Q: What does r2SCAN+rVV10 give for the (11-20) facet of rhombohedral Co2Fe5 [R-3m, rhombohedral]?
A: The work function is 5.0 eV.

Q: What does r2SCAN+D4 give for AlGeTe [R-3m]?
A: The bulk modulus is 30 GPa.

Q: What does r2SCAN+rVV10 give for the (10-14) facet of rhombohedral CaGeSe2 [R-3m, rhombohedral]?
A: The surface energy is 0.4 J/m².

Task: estimate the r2SCAN meta-GGA result for MgMo3S4 [P-1].
Answer: shear modulus 50 GPa and Young's modulus 127 GPa

Task: estimate the r2SCAN meta-GGA result for monoclinic V5TiC6 [C2/m, monoclinic].
Answer: resistivity at 300 K of a square wire 8 nm wide in r2SCAN, with any correction for spin-orbit coupling 52.9 μΩ cm, Drude lifetime of the electrons at 300 K in r2SCAN, with any correction for spin-orbit coupling 4.7 fs, phonon-limited resistivity at 77 K by Ziman's formula in r2SCAN, with any correction for spin-orbit coupling 4.25 μΩ cm, plasma energy in r2SCAN, with any correction for spin-orbit coupling 4.79 eV, rise of the phonon-limited resistivity with temperature at 300 K in r2SCAN, with any correction for spin-orbit coupling 0.424 % per K and ratio of the highest to the lowest resistivity by direction 1.39

Task: estimate the r2SCAN meta-GGA result for orthorhombic GaHo3O6 [Cmc21, orthorhombic].
Answer: lattice thermal conductivity in its best direction at 300 K by the Boltzmann equation in r2SCAN 7.51 W/(m K)

Task: estimate the r2SCAN meta-GGA result for the (110) facet of tetragonal Zr4HfC5 [I4/mmm, tetragonal].
Answer: surface energy 1.7 J/m²

Task: estimate the r2SCAN meta-GGA result for tetragonal Ga2CuAgSe4 [I-4, tetragonal].
Answer: net magnetic moment 0.0 μB per atom

Q: What does HSE06 hybrid DFT give for Hf3SnO8 [P-1]?
A: The calculated least direct gap is 5.69 eV.

Task: estimate the r2SCAN meta-GGA result for monoclinic CoMgSrN2 [C2/m, monoclinic].
Answer: density 4.12 g/cm³, energy above competing phases 109 meV/atom and cohesive energy 4.13 eV/atom

Q: What does Meep, on r2SCAN+rVV10 give for tetragonal RuMn3La4Si4 [P-4m2, tetragonal]?
A: The contrast of the mask's dense lines is 94.3 % and the mask's difference in best focus between two pitches is 8.5 nm.

Task: estimate the r2SCAN meta-GGA result for trigonal Cd2CaSb2 [P-3m1, trigonal].
Answer: volume 29 Å³ per atom
Experiment gives Cd2CaSb2 (P-3m1) a volume of 28.44 Å³/atom (diffraction).

Task: estimate the r2SCAN+rVV10 result for orthorhombic Ag2GeTe2S [Cmc21, orthorhombic].
Answer: ratio of r2SCAN's gap to the mean electron mass 1.91 eV/mₑ

Task: estimate the r2SCAN+rVV10 result for tetragonal CdAs2 [I4122, tetragonal].
Answer: lattice thermal conductivity in its best direction at 300 K by the Boltzmann equation in r2SCAN 5.46 W/(m K)

Task: estimate the r2SCAN meta-GGA result for cubic RuTc3 [Pm-3m, cubic].
Answer: formation energy 0.0 eV per atom

Task: estimate the r2SCAN meta-GGA result for β-SrCN2.
Answer: formation energy -1.0 eV per atom
In the lab, SrCN2 (phase not stated) shows a formation enthalpy of -72.5 kcal/mol (298 K).